First-principles data

rock-salt NiO; HSE06 hybrid DFT; θ_Debye: 632 K [observed: Debye temperature = 595 K (NaCl-type, T -> 0 K)]
In6 S7 (P21/m), with r2SCAN cell and atomic positions; r²SCANh; calculated direct gap E_g^dir: 0.89 eV [observed: band gap = 0.93 eV (optical band-edge spectroscopy)]
Tl4Nb2S11 (P-1), on the r2SCAN+rVV10 structure; G0W0@r²SCAN, plus r²SCAN's shift by spin-orbit coupling; calculated direct gap E_g^dir: 2.08 eV
Bi2 O2 Se1 (I4/mmm); r²SCAN+rVV10; ΔE_f: -1.11 eV atom⁻¹ [observed: formation enthalpy = -437.7 kJ/mol (298 K, temperature dependence of measured decomposition pressure)]